First-principles data

In experiments on HfO2 (P21/c), a = 5.117, b = 5.175, c = 5.291 Å (on the paper's own axes). At the PBEsol level, monoclinic hafnium oxide in P2_1/c, No. 14 shows a cell parameter a of 5.096 Å, a lattice constant b of 5.177 Å and a lattice constant c of 5.271 Å.

At the PBEsol level, Al substituting for Si in orthorhombic MgSiN2 in Pna21 (12.5% Al) shows a cell parameter a of 5.338 Å, a lattice constant b of 6.475 Å, a lattice constant c of 5.005 Å, an average distance from the dopant site to its 4 nearest neighbors of 1.864 Å and a volume change per atom of 1.476 %.

At the PBEsol level, triclinic ordered In0.5Ga0.25Al0.25Sb in P1, No. 1 shows a cell parameter a of 4.475 Å, a lattice constant b of 7.753 Å, a lattice constant c of 7.763 Å, a ρ_calc of 5.317 g/cc, an average distance from each atom to its closest neighbor of 2.699 Å and a mean nearest-neighbour (NN) distance of gallium for a coordination number of 4 of 2.690 Å.

As measured, CrB (Cmcm) has a = 2.967, b = 7.853, c = 2.927 Å (polycrystal, X-ray diffraction, on the paper's own axes) and a density of 6.1 g/cm³ (288 K). According to PBE, orthorhombic chromium monoboride in Cmcm, No. 63 has a cell parameter a of 2.924 Å, a lattice constant b of 7.835 Å, a lattice constant c of 2.913 Å, a ρ_calc of 6.250 g/cc, an average distance from each atom to its closest neighbor of 1.966 Å and a shortest interatomic distance of 1.773 Å.

According to LDA, Si substituting for N in ScGaN2 in R-3m (1 in 14) has a cell parameter a of 3.170 Å, a lattice constant c of 14.82 Å, an average distance from the dopant site to its 6 nearest neighbors of 2.493 Å and a volume change per atom of 7.043 %.

At the PBE level, AlGaN2 in R-3m shows a cell parameter a of 2.951 Å and a lattice constant c of 14.46 Å.

According to PBEsol, hexagonal tungsten chromium phosphide (WCr2P3) in P-6m2, No. 187 has a cell parameter a of 3.111 Å and a lattice constant c of 9.100 Å.

According to PBE, triclinic intermetallic Al13Os4 in P-1, No. 2 has a cell parameter a of 4.241 Å, a lattice constant b of 7.815 Å and a lattice constant c of 9.108 Å.

According to PBE+D3(BJ), Cl substituting for S in AgGaOS in Pmm2 (25% Cl) has a cell parameter a of 3.290 Å, a lattice constant b of 3.618 Å, a lattice constant c of 5.879 Å, an average distance from the dopant site to its 4 nearest neighbors of 2.582 Å and a volume change per atom of 1.409 %.

At the PBE+D3(BJ) level, monoclinic hafnium titanium selenide (Hf2TiSe6) in C2/m, No. 12 shows a cell parameter a of 13.59 Å, a lattice constant b of 3.643 Å, a lattice constant c of 8.708 Å and a conventional-cell β of 105.9 degrees.

According to PBEsol, a zinc substitutional in hcp cobalt in P6_3/mmc, No. 194 (2.78% Zn-doped) has a cell parameter a of 2.461 Å, a lattice constant c of 3.980 Å, an average distance from the dopant site to its 12 nearest neighbors of 2.484 Å and a volume change per atom of 0.576 %.

At the rVV10 level, MgGe2Br6 in P-3m1 shows a cell parameter a of 3.987 Å and a lattice constant c of 18.96 Å.

According to PBE, an iron substitutional on platinum in L10 PtPd in P4/mmm, No. 123 (-0.75% equibiaxial strain parallel to (001), Fe doping level 25%) has a cell parameter a of 2.772 Å, a lattice constant c of 3.931 Å, an average distance from the dopant site to its 12 nearest neighbors of 2.775 Å and a volume change per atom of -1.368 %.

Experimentally, LiI (Fm-3m) has a = 6 Å (rock salt, X-ray diffraction) and a density of 4.08 g/cm³ (cubic). At the PBE level, cubic lithium iodide shows a cell parameter a of 6.018 Å, a ρ_calc of 4.080 g/cc, an average distance from each atom to its closest neighbor of 3.009 Å and a mean nearest-neighbour (NN) distance of iodine for a coordination number of 6 of 3.009 Å.

At the PBE level, a silicon substitutional on phosphorus (site 3 of 4) in monoclinic TaNb2AsP2 in Cm, No. 8 (substitution level 1/12) shows a cell parameter a of 12.02 Å, a lattice constant b of 3.395 Å, a lattice constant c of 10.15 Å, an average distance from the dopant site to its 6 nearest neighbors of 2.596 Å and a volume change per atom of 0.285 %.

According to PBE+D3(BJ), an arsenic substitutional on selenium (site 4 of 5) in trigonal Hf3SSe5 in P3m1, No. 156 (5% As-doped) has a cell parameter a of 3.697 Å, a lattice constant c of 17.90 Å, an average distance from the dopant site to its 3 nearest neighbors of 2.650 Å and a volume change per atom of -0.857 %.